Ge / PBE+SOC / average volume per atom 24.6 Å^3/atom [lab value: volume = 22.63 Å³/atom (diffraction)]
Cl4CsMnRb (I4mm), spins alternating (001) planes / DFT (r2SCAN) / net magnetic moment μ 0.00 μ_B/atom